First-principles data

Calculations on cubic BaZrO3 ((110) plane strained biaxially by -3%) with r2SCAN meta-GGA yield a calculated smallest valence-to-conduction band gap at the same k-point of 3.753 eV. In the lab, unstrained BaZrO3 (cubic perovskite, Pm-3m) shows a smallest direct gap of 4.86 eV (UV-visible transmittance). With AM05, we obtain for Al7P3As3Sb (space group Imm2) (remark: doubtful: it includes the strain energy of another functional's geometry) a formation energy of -0.4 eV per atom.